Calculated properties

Mg2AlSbO6 [R3, rhombohedral] | HSE06 | calculated bandgap energy 5.49 eV
wurtzite-derived Zn2SbN3 | HSE06 | calculated bandgap energy 1.61 eV [experiment: Zn2SbN3 (alloy, P63mc): band gap 1.55 eV (film, 4.25 K, near-band-edge photoluminescence)]
Ti2Mn3Si [P6_3/mmc, hexagonal], spin-unpolarized | r2SCAN | calculated bandgap energy 0.00 eV
HgH2 [Cmc2_1, orthorhombic] | HSE06 | calculated bandgap energy 3.55 eV
Fr2AgBi [Cmcm, orthorhombic] | HSE06 | calculated bandgap energy 0.96 eV
devitrite (Na2Ca3Si6O16) | an optimally tuned hybrid | calculated bandgap energy 8.19 eV
1T-ZrSe2 | r2SCAN | calculated bandgap energy 0.76 eV [experiment: optical gap 1.2 eV (nominal composition, actually Se-deficient, optical measurements)]
K3Ta3O6(BO3)2 [P-62m, hexagonal] | HSE06 | calculated bandgap energy 4.25 eV [experiment: band gap 4.0 eV (powder, polymerisable complex gel synthesis)]